Simulation summary

| crystal | symmetry | system | functional | remark | calculated band-gap energy [eV] | experimental value |
|---|---|---|---|---|---|---|
| Au$_{2}$CuSiTe$_{4}$ | I$\bar{4}$ | - | DFT-HSE06 | - | 0.0 | - |
| MgAg$_{2}$HfTe$_{4}$ | I$\bar{4}$2m | - | GW (G0W0 from r2SCAN) | - | 2.1 | - |
| α-magnesium dihydride | P4$_{2}$/mnm | - | PBE0 | - | 5.6 | - |
| SrMgPdSi$_{2}$ | I$\bar{4}$m2 | - | DFT-PBEsol | - | 0.0 | - |
| Ti$_{3}$IrPdIn$_{3}$ | P$\bar{6}$ | - | DFT-HSE06 | - | 0.0 | - |
| Fr$_{2}$Mn$_{2}$BrCl$_{5}$ | Amm2 | +0.8% axial strain in the [100] direction | DFT-HSE06 | not the ground state | 4.3 | - |
| SiTe (silicon monotelluride) | Cmc2$_{1}$ | - | HSE06+D3(BJ) | - | 1.1 | SiTe (amorphous): optical gap 1.24 eV (mobility edge to mobility edge transition, pump-probe reflectivity) |
| AsTe$_{2}$ | C2/m | - | HSE12s | - | 0.0 | - |
| ZrRu$_{2}$Si | Fm$\bar{3}$m | - | LC-ωPBE | - | 5.2 | - |
| GaAl$_{3}$P$_{3}$N | Pmm2 | - | DFT-HSE06 | - | 1.6 | - |
| Ga$_{2}$Al$_{2}$N$_{3}$As | P3m1 | P = 5 GPa | DFT-HSE06 | - | 0.0 | - |
| CaMgTi$_{4}$O$_{8}$ | Amm2 | - | PBEsol+DMFT | - | 0.0 | - |
| AgMg$_{3}$Zn$_{2}$ | Amm2 | - | rVV10 | - | 0.0 | - |
| Ba3Sr4O7 | Immm | -2.4% uniaxial strain along [001] | DFT-r2SCAN | - | 2.9 | - |
| TbCo2B2 | I4/mmm | - | PBEsol+SOC | not the ground state | 0.0 | - |
| Si (elemental silicon) | P2$_{1}$/m | - | GFN1-xTB (tight binding) | - | 0.3 | Si (diamond structure, Fd-3m): band gap 1.11 eV |
| D1a MoNi$_{4}$ | - | biaxial ε$_{∥}$ = -1.5%, (001) plane | DFT-HSE06 | - | 0.0 | unstrained MoNi4 (I4/m): band gap 0 eV (metallic, no gap) |
| CsPbBr$_{3}$ (caesium lead bromide) | Cmcm | - | HLE17 | - | 3.7 | - |
| TiPt3S3Se5 | Pm | - | r2SCAN+D3(BJ) | - | 0.3 | - |
| MoB$_{2}$ (molybdenum diboride) | Pmmn | - | DFT-HSE06 | - | 0.0 | MoB2 (phase not stated): band gap 0 eV (a metal, no gap) |
| SrInGa | P3m1 | - | DFT-PBEsol | - | 0.0 | - |
| Pb$_{2}$SnSiAs$_{4}$ | I$\bar{4}$ | - | BEEF-vdW | - | 0.2 | - |
| Mn$_{2}$N (dimanganese nitride) | P6$_{3}$/mmc | - | OFR2 | - | 0.0 | - |
| Cs2SrMg2S4 | C2/m | -1.6% biaxial strain in the (001) plane | DFT-r2SCAN | - | 3.4 | - |